Simulation summary

Formula	Space group	Case	Theory	Average volume per atom [Å³ per atom]	experiment
L10 VPt	-	+3% biaxial strain in the (100) plane	LDA	14.1	unstrained VPt (P4/mmm): volume 14.08 Å³/atom (diffraction)
MnPd8	I4/mmm	-	HSE06	15.0	-
trigonal Mg₂CdO₃	P3̄m1, trigonal	at 4 GPa	HSE06	10.3	-
orthorhombic Cu₂GeSTe₂	Imm2, orthorhombic	+1.5% uniaxial strain along [001]	r²SCAN	23.9	-
hexagonal ordered AuZn₂Ge₀.₅Si₀.₅	P6̄m2, hexagonal	-	MACE-MPA-0 (machine-learned potential)	17.2	-
tetragonal ZrCuGeSi	P4/nmm, tetragonal	-	r2SCAN+SOC	16.0	-
hexagonal W₆Ge₂P	P6̄2m, hexagonal	-	PET-OMat-S (machine-learned potential)	15.1	-
rock-salt GaN	Fm3̄m, cubic	-	PET-OMAD-S (machine-learned potential)	9.4	GaN (P63mc): volume 11.52 Å³/atom (diffraction)
tetragonal ordered Hf₀.₅Zr₀.₅H₂	P4/mmm, tetragonal	-	PBEsol	8.7	-
monoclinic Ba₂CN₂Cl₂	C2/m, monoclinic	-	PBEsol	24.0	-
Y3CuGa2Al3	P-62m	-	r²SCAN	19.8	-
rhombohedral Nb₃WO₆	R3, rhombohedral	-	PBEsol	11.1	-